First-principles data

KCu4S3 (P4/mmm) was studied in HSE06, where its volume equals 17.7 Å³ per atom. Within SevenNet-0 (machine-learned potential), Hf4Pt3Co (Pm) is found to have a volume of 18.2 Å³ per atom. Within r2SCAN, ScHfN (P-6m2) (at 7.5 GPa) is found to have a volume of 14.7 Å³ per atom. Pd4NiAgSn2 (Pmmm) was studied in HISS, where its volume equals 15.7 Å³ per atom. graphite (carbon) (P6_3/mmc) was studied in vdW-DF3-opt2, where its volume equals 8.6 Å³ per atom. In the lab, it shows a volume of 8.82 Å³/atom (diffraction). La2CoGa8 (P4/mmm) (-1% uniaxial strain along [100]) was studied in PBEsol, where its volume equals 19.1 Å³ per atom. C7F5N (Pc) was studied in rVV10, where its volume equals 12.6 Å³ per atom. In experiments on C7F5N (Cmce), the volume is 12.91 Å³/atom (180 K, diffraction). molybdenum iron boride (P4/mbm) (+0.8% biaxial strain in the (110) plane) was studied in r2SCAN, where its volume equals 10.6 Å³ per atom. In the lab, unstrained Mo2FeB2 (P4/mbm) shows a volume of 10.60 Å³/atom (diffraction). Within r2SCAN, Ag9NTe3 (Pm-3m) is found to have a volume of 21.1 Å³ per atom. Within r²SCAN+rVV10, VCrGaC (P63mc) is found to have a volume of 11.3 Å³ per atom. Within PBEsol, FePd7 (Fm-3m) (+2.25% biaxial strain in the (110) plane) is found to have a volume of 14.7 Å³ per atom. Within PET-MAD-S 1.6+D3(BJ) (machine-learned potential), TiPt2S2Se4 (Cm) is found to have a volume of 20.6 Å³ per atom. Mn2Mo (P63/mmc) was studied in SevenNet-0 (machine-learned potential), where its volume equals 12.4 Å³ per atom. Ba6ScPbO2 (P4/mmm) (P4/mmm order with 33% unlike pairs) was studied in PBEsol, where its volume equals 32.2 Å³ per atom. Within PBEsol, A15 Nb3Au (+1.5% biaxial strain in the (111) plane) is found to have a volume of 17.5 Å³ per atom. In the lab, unstrained Nb3Au (Pm-3n) shows a volume of 17.56 Å³/atom (diffraction). Au3Ag (I4/mmm) was studied in r2SCAN, where its volume equals 17.5 Å³ per atom. C8H26Al2N4 (P-1) (+1% biaxial strain in the (001) plane) was studied in rVV10, where its volume equals 8.3 Å³ per atom. Within r²SCAN+D3(BJ), Ti4SnSe10 (P-3m1) is found to have a volume of 22.8 Å³ per atom. Within PBEsol, PbCd2Te3 (C2/c) is found to have a volume of 28.7 Å³ per atom. Sn3PbTe4 (Pm-3m) was studied in SCAN, where its volume equals 32.4 Å³ per atom. Within r2SCAN, NaCaIrH6 (P4/nmm) (-0.8% biaxial strain in the (001) plane) is found to have a volume of 10.4 Å³ per atom. cadmium diarsenide (I4_122) (-0.8% biaxial strain in the (100) plane) was studied in HSE06, where its volume equals 25.3 Å³ per atom. Hf4PtPd (P4/mmm) (+1.5% biaxial strain in the (001) plane) was studied in MACE-MPA-0 (machine-learned potential), where its volume equals 19.6 Å³ per atom. Li2SrSnSe4 (I-42m) was studied in WC, where its volume equals 25.2 Å³ per atom. Cs2Rb2KCuSb2 (R-3m) (-2% biaxial strain in the (10-10) plane) was studied in PBEsol, where its volume equals 38.7 Å³ per atom. Within MACE-MPA-0 (machine-learned potential), TiNiPt2AlGa (Amm2) is found to have a volume of 14.4 Å³ per atom. Within SevenNet-l3i5 (machine-learned potential), RhBiSe (P2_13) (+2% biaxial strain in the (111) plane) is found to have a volume of 22.1 Å³ per atom. Within r²SCAN+rVV10, nickel sesquioxide (R-3m) (at 4.5 GPa) is found to have a volume of 9.3 Å³ per atom. Within LDA, LiNbRuPb (F-43m) is found to have a volume of 15.6 Å³ per atom. Within r2SCAN, Ir3Si4 (C2/m) is found to have a volume of 15.4 Å³ per atom. Within r²SCAN+D3(BJ), C5H8NO3PSe (P2_1/c) is found to have a volume of 10.4 Å³ per atom. Within MS-B86bl, Sc5Pt4Si (P4/mmm) is found to have a volume of 17.9 Å³ per atom.